According to HSE06 hybrid DFT, MoWGe4 in Cmmm (at 9 GPa) (remark: without LO-TO splitting) has a highest-frequency Γ mode without LO–TO splitting of 297 cm^-1. At the r2SCAN meta-GGA level, Al3PAsSb in Cm (+2.25% shear strain between [010] and [001]) (remark: without LO-TO splitting) shows a highest-frequency Γ mode without LO–TO splitting of 420 cm^-1. At the r2SCAN+rVV10 level, WOCl4 in I4, #79 (+1% (001) biaxial strain) (remark: without LO-TO splitting) shows a highest-frequency Γ mode without LO–TO splitting of 817 cm^-1. According to SevenNet-0 (machine-learned potential), ordered Hf0.5Ti0.5Fe2 in F-43m, #216 (remark: without LO-TO splitting) has a highest-frequency Γ mode without LO–TO splitting of 327 cm^-1. According to PBEsol+D3(BJ), AsTe2 in C2/m, #12 ([001], [010] shear strain component = +4.5%) (remark: without LO-TO splitting) has a highest-frequency Γ mode without LO–TO splitting of 195 cm^-1. At the GFN1-xTB (tight binding) level, ordered Ge0.5Si2.5C in Amm2, #38 (in the unit cell of SnSi5C2) (remark: doubtful: it relaxed to a cell whose proportions differ from the given one's by over 8%; without LO-TO splitting) shows a highest-frequency Γ mode without LO–TO splitting of 720 cm^-1. According to r2SCAN meta-GGA, MgIrSb in F-43m, #216 (remark: without LO-TO splitting) has a highest-frequency Γ mode without LO–TO splitting of 259 cm^-1. According to HSE06 hybrid DFT, TiIr2Ga in I4/mmm, #139 (remark: without LO-TO splitting) has a highest-frequency Γ mode without LO–TO splitting of 277 cm^-1. At the DFT (PBEsol) level, NiSi in P4/nmm, #129 (remark: without LO-TO splitting) shows a highest-frequency Γ mode without LO–TO splitting of 417 cm^-1. Experimentally, NiSi (Pnma) has a highest zone-centre phonon of 398 cm⁻¹ (film, Raman scattering at room temperature). At the GFN1-xTB (tight binding) level, Nb7Au in P4/mmm, #123 (at a pressure of 8 GPa) (remark: without LO-TO splitting) shows a highest-frequency Γ mode without LO–TO splitting of 248 cm^-1. According to optPBE-vdW, NbVAu2 in P4/mmm, #123 (remark: without LO-TO splitting) has a highest-frequency Γ mode without LO–TO splitting of 193 cm^-1. According to r2SCAN meta-GGA, CrS in P6_3/mmc, #194 (in the unit cell of CrSe) (remark: without LO-TO splitting) has a highest-frequency Γ mode without LO–TO splitting of 232 cm^-1. At the r2SCAN+D3(BJ) level, La3N2 in R-3m, #166 (remark: without LO-TO splitting) shows a highest-frequency Γ mode without LO–TO splitting of 335 cm^-1. At the r2SCAN+D3(BJ) level, 1T-HfSe2 in P-3m1 (-0.5% uniaxial strain along [0001]) (remark: without LO-TO splitting) shows a highest-frequency Γ mode without LO–TO splitting of 223 cm^-1. According to r2SCAN meta-GGA, Ti3Rh in Pm-3m, #221 (remark: without LO-TO splitting) has a highest-frequency Γ mode without LO–TO splitting of 300 cm^-1. According to HSE06 hybrid DFT, Heusler HfPd2Sn in Fm-3m (+1.6% biaxial strain in the (001) plane, other dimensions held) (remark: without LO-TO splitting) has a highest-frequency Γ mode without LO–TO splitting of 137 cm^-1. According to DFT (PBEsol), Pt3Se8 in R-3, #148 (remark: without LO-TO splitting) has a highest-frequency Γ mode without LO–TO splitting of 216 cm^-1. At the r2SCAN meta-GGA level, La6Cu3Ni in Amm2, #38 (+0.5% axial strain in the [010] direction) (remark: without LO-TO splitting) shows a highest-frequency Γ mode without LO–TO splitting of 119 cm^-1. According to HSE12+SOC, CaRuSi2 in P4/mmm, #123 (remark: without LO-TO splitting) has a highest-frequency Γ mode without LO–TO splitting of 418 cm^-1. At the DFT (PBEsol) level, In2Al2PAs3 in P3m1, #156 (-2.4% (10-10) biaxial strain) (remark: without LO-TO splitting) shows a highest-frequency Γ mode without LO–TO splitting of 438 cm^-1. At the HSE06 hybrid DFT level, Si3GeC6 in Cm (+1.5% biaxial strain in the (100) plane) (remark: without LO-TO splitting) shows a highest-frequency Γ mode without LO–TO splitting of 980 cm^-1. At the DFT (PBEsol) level, MgHg4SeTe4 in Imm2, #44 (remark: without LO-TO splitting) shows a highest-frequency Γ mode without LO–TO splitting of 261 cm^-1. At the r2SCAN meta-GGA level, CuSc2O in R3m, #160 (-3% (0001) biaxial strain) (remark: without LO-TO splitting) shows a highest-frequency Γ mode without LO–TO splitting of 398 cm^-1. At the DFT (PBEsol) level, Ga3Al2AsSb4 in R3m, #160 (-1.6% axial strain in the [0001] direction) (remark: without LO-TO splitting) shows a highest-frequency Γ mode without LO–TO splitting of 332 cm^-1.